When the (01-11) surface of ZrTiInN (space group P-3m1) is calculated with r²SCAN, the E_vac − E_F is 3.9 eV.

When the (011̄5) surface of zirconium oxide Zr₄O (space group R3̄) is calculated with PBEsol, the E_vac − E_F is 3.4 eV.

When the (101̄0) surface of Sc-Pb compound Sc₅Pb₃ (space group P6₃/mcm) is calculated with r²SCAN, the E_vac − E_F is 4.4 eV.

We ran r²SCAN on the (10-12) surface of Er2FeIr3 (space group P63/mmc) and found that its E_vac − E_F is 3.5 eV.

We ran r²SCAN on the (112) surface of nickel gallium silicide Ni₆GaSi (space group P4/mmm) and found that its E_vac − E_F is 4.9 eV.

When the (621) surface of Sc5Sn (space group Cmcm) is calculated with r²SCAN, the E_vac − E_F is 3.5 eV.

When the Zr₈C₃N₂(110) surface (space group C2/m) is calculated with r²SCAN, the E_vac − E_F is 3.2 eV.

We ran r²SCAN on the (131) surface of iron boride Fe₅B₆ (space group Cmmm) (no spin) and found that its E_vac − E_F is 5.3 eV.

When the (010) surface of Tb-Mg-Ir compound Tb₂MgIr₂ (space group C2/c) is calculated with r²SCAN, the E_vac − E_F is 3.5 eV.

When the (021) surface of hafnium niobium carbide HfNb₃C₄ (space group Cmmm) is calculated with r²SCAN, the E_vac − E_F is 3.5 eV.

We ran r²SCAN on the (112) surface of hafnium manganese silicide HfMnSi (space group Pnma) and found that its E_vac − E_F is 4.2 eV.

When the (210) surface of Ta-Mn compound TaMn (space group Pm3̄m) (no spin) is calculated with PBEsol, the E_vac − E_F is 4.2 eV.

We ran PBEsol on the (107) surface of Ta-W compound Ta₃W₂ (space group I4/mmm) and found that its E_vac − E_F is 4.5 eV.

We ran r²SCAN on the (211) surface of V-Ir-Ga compound V₆IrGa (space group Pm3̄) and found that its E_vac − E_F is 4.3 eV.

When the (100) surface of scandium zirconium oxide Sc₂ZrO (space group Cmmm) is calculated with r²SCAN+rVV10, the E_vac − E_F is 3.6 eV.

We ran r²SCAN on the (110) surface of magnesium zirconium nitride MgZr₃N (space group Pm3̄m) and found that its E_vac − E_F is 3.4 eV.

We ran r²SCAN on the (100) surface of Y-Pd-Sn compound YPdSn (space group Pnma) and found that its E_vac − E_F is 2.7 eV.

When the (101) surface of Sr-La-Pt compound SrLaPt (space group Pnma) is calculated with r²SCAN+rVV10, the E_vac − E_F is 2.7 eV.

We ran r²SCAN+D4 on the GeNbTe₆(401̄) surface (space group C2/m) and found that its E_vac − E_F is 4.3 eV.

When the (211) surface of Fe-Pt compound Fe₅Pt₄ (space group I4/mmm) is calculated with r²SCAN, the E_vac − E_F is 4.3 eV.

We ran r²SCAN on the (011) surface of strontium bismuth oxide Sr₂BiO₄ (space group Pbam) and found that its E_vac − E_F is 3.6 eV.

We ran r²SCAN on the Zr₆ON₂(112) surface (space group Pnnm) and found that its E_vac − E_F is 3.4 eV.

When the (001) surface of scandium hafnium carbide Sc₅HfC₄ (space group C2/m) is calculated with r²SCAN, the E_vac − E_F is 2.9 eV.

When the (011) surface of Ta3AlC (space group Cmcm) is calculated with PBEsol, the E_vac − E_F is 4.2 eV.

When the tetragonal Mo₂N(100) surface is calculated with r²SCAN+rVV10, the E_vac − E_F is 4.1 eV. Experiment gives Mo2N (phase not stated) a work function of 5.33 eV.

We ran r²SCAN on the (001) surface of Cu-Ag compound Cu₃Ag₄ (space group I4/mmm) and found that its E_vac − E_F is 4.2 eV.

We ran r²SCAN on the (101) surface of CuPdS2 (space group P42/mmc) and found that its E_vac − E_F is 5.8 eV.

We ran r²SCAN+rVV10 on the (201̄) surface of palladium rhodium niobium selenide PdRh₂Nb₄Se₁₂ (space group C2/m) and found that its E_vac − E_F is 5.3 eV.

When the (0001) surface of platinum telluride PtTe₂ (space group P3̄m1) is calculated with r²SCAN+D4, the E_vac − E_F is 4.4 eV. Experiment gives PtTe2 (1T, P-3m1) a work function of 4.65 eV (single crystal, (001) face, ultraviolet photoelectron spectroscopy).

When the (011̄2) surface of Fe-Co compound Fe₆Co (space group R3̄m) is calculated with r²SCAN, the E_vac − E_F is 3.8 eV.

When the (131) surface of Ti-Cr-Co compound Ti₃CrCo₂ (space group Cmmm) (no spin) is calculated with r²SCAN, the E_vac − E_F is 4.4 eV.

We ran r²SCAN on the (100) surface of scandium germanide Sc₅Ge₄ (space group Pnma) and found that its E_vac − E_F is 3.7 eV.